AuO<sub>2</sub>V [R-3m] (+2.25% uniaxial strain along [0001], other dimensions held) was studied in PBE+D3(BJ), where its calculated band gap equals 0.00 eV.
Within HSE06@PBE, WMoSe2Te2 [Cm] is found to have a calculated band gap of 1.16 eV.
Within PBE, o-O<sub>5</sub>P<sub>2</sub> is found to have a calculated band gap of 5.65 eV. In the lab, O5P2 (amorphous) shows an optical gap of 8.6 eV (UV absorption edge).
BaHf<sub>2</sub>O<sub>6</sub>Sr [Amm2] was studied in PBE0, where its calculated band gap equals 6.01 eV.
GaHO<sub>2</sub> [Pa-3] was studied in HSE06@PBE, where its calculated band gap equals 3.91 eV. Experiment gives GaHO2 (α, orthorhombic, Pnma) an optical gap of 5.27 eV (direct allowed, sol-gel film on quartz annealed at 300 C, UV-VIS absorption).
Within GLLB-SC, GaAl3P2As2 [Pm] (-1% biaxial strain in the (001) plane) is found to have a calculated band gap of 2.39 eV.
Within PBE0@PBE, Li6SiMoO8 [Pm] (+3% biaxial strain in the (001) plane, other dimensions held) is found to have a calculated band gap of 5.41 eV.
Within HSE06@PBE, Ca<sub>3</sub>F<sub>8</sub>Mg [Cmmm] is found to have a calculated band gap of 8.63 eV.
InAl3C3 [P-6m2] (-1% uniaxial strain along [0001]) was studied in PW91, where its calculated band gap equals 0.00 eV.
sinoite (N<sub>2</sub>OSi<sub>2</sub>) (-3% biaxial strain in the (010) plane) was studied in HSE06, where its calculated band gap equals 6.95 eV.
Within PBEsol, Cd<sub>2</sub>Hg<sub>2</sub>S<sub>3</sub>Se [P3m1] (+2% biaxial strain in the (10-10) plane) is found to have a calculated band gap of 0.00 eV.
Ge<sub>3</sub>Si [R3m] (+2.4% biaxial strain in the (11-20) plane) was studied in HSEsol (remark: doubtful: the step to a band edge, which was taken from another method's bands, may not hold here), where its calculated band gap equals 0.48 eV.
BiLi<sub>3</sub> [P6<sub>3</sub>/mmc] (-2.4% uniaxial strain along [0001], other dimensions held) was studied in PBE+D3, where its calculated band gap equals 0.43 eV. In the lab, unstrained BiLi3 (Fm-3m) shows a band gap of 0.7 eV (thermal gap).
Within PBE, Bi<sub>3</sub>Li<sub>2</sub>NaS<sub>6</sub> [C2/m] (-1.5% biaxial strain in the (010) plane) is found to have a calculated band gap of 1.38 eV.
AlCo<sub>8</sub>TiW<sub>2</sub> [P3m1] was studied in PBEsol, where its calculated band gap equals 0.00 eV.
rock-salt BaO [Fm-3m] was studied in GW (G₀W₀@PBE), where its calculated band gap equals 3.33 eV. In experiments on it, the band gap is 3.8 eV (cubic, 300 K).
Within PBE+U, TiSiN2O [P21] is found to have a calculated band gap of 2.57 eV.
FeZn13 [C2/m] (+1.5% biaxial strain in the (001) plane, other dimensions held) was studied in PBEsol, where its calculated band gap equals 0.00 eV.
Within HSE06@PBE, ClH [I4mm] (at 2 GPa) is found to have a calculated band gap of 6.27 eV.
Within HSE06, rhombohedral BaO<sub>3</sub>Ti (+2% biaxial strain in the (0001) plane) is found to have a calculated band gap of 4.10 eV. Experiment gives BaO3Ti (P4mm) a band gap of 3.3 eV (n-type).
Within PBE+D3, AuBi<sub>2</sub>CuS<sub>4</sub> [Pm] (+0.75% biaxial strain in the (001) plane) (remark: doubtful: the gap is so narrow that the bands may be crossed or inverted) is found to have a calculated band gap of 0.11 eV.
Within PBE+D2, MnPSe<sub>3</sub> [C2] (remark: doubtful: the gap is so narrow that the bands may be crossed or inverted) is found to have a calculated band gap of 0.13 eV. Measurements on MnPSe3 (rhombohedral van der Waals layered, R-3) find a band gap of 2.27 eV (optical absorption).
GeN<sub>8</sub>Si<sub>5</sub> [Pm] (-3% biaxial strain in the (001) plane) was studied in GFN1-xTB (tight binding), where its calculated band gap equals 4.01 eV.
Within HSE06, Te<sub>8</sub>TiW [P422] is found to have a calculated band gap of 0.00 eV.